Mg3Cd3Se5Te (P3m1) by DFT-r2SCAN (remark: without LO-TO splitting) => highest zone-center phonon 313 cm⁻¹
ordered TiSi0.5Ge0.5 (Pmmm) by DFT-HSE06 (remark: without LO-TO splitting) => highest zone-center phonon 384 cm⁻¹
CsMgBr3 (P63/mmc) by DFT-r2SCAN (remark: without LO-TO splitting) => highest zone-center phonon 327 cm⁻¹
Mg3ZnS3Te (R3m), on the lattice of Cd3ZnS3Te by PET-MAD-S 1.6 (machine-learned potential) (remark: without LO-TO splitting) => highest zone-center phonon 312 cm⁻¹
Y3ZrO (yttrium zirconium oxide) (Pm-3m) by DFT (LDA) (remark: without LO-TO splitting) => highest zone-center phonon 345 cm⁻¹
NbV2SiC4 (P3m1) by MACE-MPA-0 (machine-learned potential) (remark: without LO-TO splitting) => highest zone-center phonon 655 cm⁻¹
Mg2BiSbO6 (R-3) by SevenNet-0 (machine-learned potential) (remark: without LO-TO splitting) => highest zone-center phonon 657 cm⁻¹
Mg2ZrPd (P4/mmm) by SevenNet-0 (machine-learned potential) (remark: doubtful: it relaxed to a cell whose proportions differ from the given one's by over 8%; without LO-TO splitting) => highest zone-center phonon 270 cm⁻¹
Sc2In2S (scandium indium sulfide) (R-3m), uniaxial strain ε = -1% along [11-20] by PET-MAD-S 1.6 (machine-learned potential) (remark: without LO-TO splitting) => highest zone-center phonon 355 cm⁻¹
Cu2CdI4 (copper cadmium iodide) (I-42m) by DFT-PBEsol (remark: without LO-TO splitting) => highest zone-center phonon 148 cm⁻¹
Ca-Pd-Ag compound CaPdAg4 (F-43m), +1% biaxial (111) strain at constant perpendicular cell length by DFT-r2SCAN (remark: without LO-TO splitting) => highest zone-center phonon 245 cm⁻¹
Sr6SnSiNF (F-43m) by SG4 (remark: without LO-TO splitting) => highest zone-center phonon 394 cm⁻¹
LaIrGe3 (lanthanum iridium germanide) (I4mm) by DFT-r2SCAN (remark: without LO-TO splitting) => highest zone-center phonon 252 cm⁻¹
Sc2NS (P63/mmc) by PET-OMat-S (machine-learned potential) (remark: without LO-TO splitting) => highest zone-center phonon 428 cm⁻¹
ZnTaVO6 (P1) by DFT-PBEsol (remark: without LO-TO splitting) => highest zone-center phonon 973 cm⁻¹
TlO (thallium oxide) (I4/mmm) by DFT-PBEsol (remark: without LO-TO splitting) => highest zone-center phonon 449 cm⁻¹
LiI (lithium iodide) (P-3m1), uniaxial strain ε = +0.5% along [1-100] by r²SCAN+D3(BJ) (remark: without LO-TO splitting) => highest zone-center phonon 296 cm⁻¹; vs expt.: LiI (Fm-3m): highest zone-centre phonon = 144 cm⁻¹ (film, far-infrared transmission)
rhombohedral BaTiO3 by DFT-PBEsol (remark: without LO-TO splitting) => highest zone-center phonon 513 cm⁻¹; vs expt.: highest zone-centre phonon = 522 cm⁻¹ (single crystal, Raman scattering)
Sr2AsBr (R-3m), (0001) biaxial strain, ε = +1.2% by DFT-PBEsol (remark: without LO-TO splitting) => highest zone-center phonon 152 cm⁻¹
CsMg4PAs2 (P4/mmm) by DFT (LDA) (remark: without LO-TO splitting) => highest zone-center phonon 322 cm⁻¹
BAl4As4Sb (I-4m2) by vdW-DF2 (remark: without LO-TO splitting) => highest zone-center phonon 514 cm⁻¹
Na4Be4AsP3 (Imm2) by DFT-HSE06 (remark: without LO-TO splitting) => highest zone-center phonon 677 cm⁻¹
Cu2ZnSiS3Te (Cm) by DFT-r2SCAN (remark: without LO-TO splitting) => highest zone-center phonon 479 cm⁻¹
SiH3Br (Cmc21), at 4 GPa by r²SCAN+D3(BJ) (remark: without LO-TO splitting) => highest zone-center phonon 2370 cm⁻¹